Calculated properties

crystal, space group, case, method, result, measured
MnBr3 (manganese tribromide), P-1, -, r2SCAN+rVV10, maximum local moment m_max 3.73 μ_B; magnetic polarization J 0.00 T; ferromagnetic stabilization energy relative to the lowest competing magnetic order -25 meV per magnetic atom, -
YAgGe, P63mc, -, GGA-PBE, ΔEf -0.63 eV atom⁻¹, -
Li3Ni4MnO8, P-1, "double counting: following, kelvin: 600", "PBEsol+DMFT at 600 K, paramagnetic", "DMFT spectral gap in the paramagnetic state 0.5 eV; maximum persistent local moment μ_loc (one Cartesian component, paramagnetic DMFT) 2.9 μ_B; maximum DMFT instantaneous local moment √⟨m_z²⟩ 3.11 μ_B", -
CoO3V, Cmcm, -, r2SCAN+U, mass per unit volume 3.72 g cm⁻³; E_hull (compound itself excluded from the hull) 44 meV/atom, -
BaMg2P2, Pnma, -, r²SCAN, mass per unit volume 3.38 g cm⁻³; E_hull (compound itself excluded from the hull) 30 meV/atom; cohesive energy Ec 3.55 eV atom⁻¹, -
CdF4Hg2, R-3m, -, GGA-PBE, mass per unit volume 7.54 g cm⁻³; E_hull (compound itself excluded from the hull) 36 meV/atom; cohesive energy Ec 2.40 eV atom⁻¹, -
B2Ru2Si, I4/mmm, -, r²SCAN, mass per unit volume 8.10 g cm⁻³; cohesive energy Ec 6.39 eV atom⁻¹; density of states at the Fermi level 0.173 per eV per atom, -
cotunnite (lead chloride), Pnma, -, r2SCAN+rVV10, cell volume per atom 25.8 A^3/atom, volume 25.91 Å³/atom (diffraction)
InPd2Sr2, C2/c, -, r²SCAN, mass per unit volume 6.50 g cm⁻³; E_hull (compound itself excluded from the hull) -36 meV/atom; cohesive energy Ec 3.55 eV atom⁻¹; density of states at the Fermi level 0.31 per eV per atom, -
ordered BeSe0.5S0.5, I-42d, -, r2SCAN+rVV10, magnetization M 0.00 Bohr magnetons per atom, -
BiLuO6W, C2/m, -, HSE, ΔEf -2.32 eV atom⁻¹, -
LaWN3 (lanthanum tungsten nitride), Pna2_1, -, r2SCANh, cell volume per atom 12.9 A^3/atom, -
NiPY, P6_3/mmc, -, r²SCAN, mass per unit volume 5.87 g cm⁻³; E_hull (compound itself excluded from the hull) -55 meV/atom; cohesive energy Ec 5.39 eV atom⁻¹; density of states at the Fermi level 0.47 per eV per atom, -
Rb2Ti2O5 (rubidium dititanate), R32, -, r²SCAN, calculated direct gap Eg^dir 4.35 eV, -
ClMoS, F-43m, -, HSEsol, cell volume per atom 18.4 A^3/atom, -
BOF (boron oxyfluoride), Pca2_1, -, an optimally tuned hybrid, calculated band gap 13.82 eV, -
ClEuO2Pb, Cmcm, -, r2SCAN+rVV10, maximum local moment m_max 6.06 μ_B; magnetic polarization J 0.75 T; absolute DOS spin polarization at EF 100 %; ferromagnetic stabilization energy relative to the lowest competing magnetic order 6 meV per magnetic atom, -
paraelectric lithium tantalate, -, -, r²SCAN, magnetization M 0.00 Bohr magnetons per atom, -
Al2NiTh, Cmcm, -, r²SCAN, magnetization M 0.00 Bohr magnetons per atom, -
LiO2Sm, Pnma, -, GGA-PBEsol, cell volume per atom 11.7 A^3/atom, -
FeV2O4, I41/amd, -, r2SCAN+U, magnetization M 0.00 Bohr magnetons per atom, "FeV2O4 (spinel, Fd-3m): saturation moment per atom 0.279 μB (4.2 K)"
BiMnTeO6, C2/c, -, "a Pourbaix diagram (r2SCAN+U, with tabulated energies of ions and oxides)", "maximum fraction of atoms other than O and H dissolved or released as gas at pH 0 between 1.23 and 1.8 V 100 %; PBR based on oxygen-containing solid products at the largest decomposition driving force (pH 0, 1.23 to 1.8 V) 0.4; max. ΔG_pbx (pH 0, 1.23 to 1.8 V) 0.14 eV atom⁻¹", -
Pb2CuO2Br, C2/m, -, r2SCAN+rVV10, magnetization M 0.00 Bohr magnetons per atom, -
B16Ti7Zr6, R-3m, -, r²SCAN, magnetization M 0.00 Bohr magnetons per atom, -
F6FeSc, R-3, -, HSE, Eg^HSE06 5.60 eV, -
SrLaCuFeO5, Pmmm, -, r2SCAN+U, magnetization M 0.00 Bohr magnetons per atom, -
CaEuP4Ru4, P4/mmm, -, r²SCAN, magnetization M 0.68 Bohr magnetons per atom, -
CaLu2N4U, I4/mmm, -, r²SCAN, magnetization M 0.00 Bohr magnetons per atom, -
Tl2PtSe2, Pbam, -, r2SCAN+rVV10, ΔEf -0.43 eV atom⁻¹, -
B2FeMgNi2, P6_2, -, r²SCAN, shear modulus G 89 GPa; E 231 GPa, -
Br5NbS2Sc, C2/m, -, r2SCAN+D4, cell volume per atom 27.6 A^3/atom, -
Au4InPtY2, R3m, -, r²SCAN, ΔEf -0.79 eV atom⁻¹, -